Simulation summary

Crystal	Space group	Case	Functional	Remark	Result	experiment
C18H10S4	No. 2	-	rVV10	doubtful: the cell isn't fully relaxed	energy of formation -0.03 eV per atom	-
Ca2Lu2O5	P4/mmm	-	SOGGA	-	volume 15.0 Å³ per atom	-
KZnCoH6	No. 149	keeping the RbZnCoH6 lattice	DFT-PBEsol	-	mean distance to the nearest neighbour 1.689 Å; mean distance from the K site to its 6 nearest neighbours 2.592 Å	-
FeCoNi4	C2/m	-	MACE-MPA-0 (machine-learned potential)	-	energy of formation -0.04 eV per atom	-
LiLuO2	No. 141	-	DFT-HSE06	-	theoretical band gap 5.77 eV	-
CdScPdNi	No. 216	-	PET-OMat-S (machine-learned potential)	-	energy of formation -0.49 eV per atom	-
Co3Ni3Ge2Si4	No. 6	+2.25% [100]/[010] shear strain	DFT-r2SCAN	-	mean distance to the nearest neighbour 2.307 Å; shortest distance from Ni to its first shell of neighbours 2.305 Å; longest distance from Ni to its first shell of neighbours 2.977 Å	-
orthoenstatite-type MgGeO3	-	biaxial ε∥ = -2.25%, (001) plane	r²SCAN+D3(BJ)-ATM	-	volume 10.9 Å³ per atom	unstrained MgGeO3 (C2/c): volume = 10.88 Å³/atom (293 K, diffraction)
Cd4Sn3Se2Te5	R3m	-	DFT-r2SCAN	-	density of states within about 0.4 eV of the Fermi level 0.141 states/eV per atom	-
MgCdHg2Se4	Pmm2	-	DFT-r2SCAN	-	mean electron mass 0.07 electron masses	-
Fe3As2O8	No. 2	biaxial ε∥ = -1%, (001) plane	DFT-HSE06	-	volume 12.7 Å³ per atom	-
Sr3Mg2Ag2As4	P-3m1	-	PET-MAD-S 1.6 (machine-learned potential)	-	shear modulus (Hill average) 35.31 GPa; Young's modulus (Hill average) 85.98 GPa; elastic constant C11 112.0 GPa; elastic constant C12 33.21 GPa; elastic constant C13 25.33 GPa; elastic constant C33 75.31 GPa	-
V5Ru4Co	P4/mmm	-	BLYP	-	net moment 0.29 μB per atom	-
In4GaAlAs6	No. 8	-	PET-MAD-S 1.6+D3(BJ) (machine-learned potential)	-	lowest optical phonon at the zone centre (negative if imaginary) 43.92 cm⁻¹	-
m-HfO2	-	-	mBJ	-	mean electron mass 1.40 electron masses	-
SrLa2Se2F4	No. 139	keeping the SrLa2S2F4 lattice	SevenNet-0+D3(BJ) (machine-learned potential)	-	elastic constant C44 43.48 GPa; Poisson's ratio (Hill average) 0.314; longitudinal speed of sound in a polycrystal 4.926 km/s; transverse speed of sound in a polycrystal 2.566 km/s; elastic Debye temperature 326.9 K	-